rev-vdW-DF2 predicts that 1T-TiSe₂ (under biaxial strain of +1.6% in the (0001) plane) has a DOS within ~0.2 eV of EF of 0.299 states/eV per atom, a mean carrier speed at the Fermi energy of 3.528 10⁵ m/s, a strain energy of 4.013 meV/atom and an average in-plane stress (tensile positive) of 2.034 GPa.
SevenNet-0 (machine-learned potential) gives Hg₂Mg₃S₄Se (R3m, No. 160) (under biaxial strain of -1% in the (0001) plane) a strain energy of 1.215 meV/atom and an average in-plane stress (tensile positive) of -0.779 GPa.
DFT-PBEsol gives TiTa2NbC4 (Cmmm) (+4.5% shear strain between [100] and [001]) a calculated band gap of 0.00 eV.
In experiments on unstrained FeCl2 (R-3m), the saturation moment per atom is 1.467 μB (single crystal, in a saturating field, 4.2 K, saturation magnetisation above the metamagnetic transition). vdW-DF2 gives FeCl₂ (R-3m, No. 166) (under biaxial strain of +1.5% in the (0001) plane) a net spin moment of 1.33 Bohr magnetons per atom.
Experiment gives MgGeO3 (R-3) at ambient pressure a volume of 9.67 Å³/atom (diffraction). PET-OMat-S (machine-learned potential) predicts that ilmenite-type MgGeO3 (R-3) (at 6 GPa) has an atomic volume of 9.8 Å³ per atom.
DFT (LDA) gives Ta2W3N5 (P-6m2) a DOS within ~0.2 eV of EF of 0.353 states/eV per atom.
PBE0@PBE gives ZnSiN₂ (R3m, No. 160) (under biaxial strain of +0.8% in the (0001) plane) a calculated band gap of 2.64 eV.
PET-OMat-S (machine-learned potential) gives ordered Ti₀.₅Zr₀.₅O₂ (R-3m, No. 166) an atomic volume of 10.3 Å³ per atom.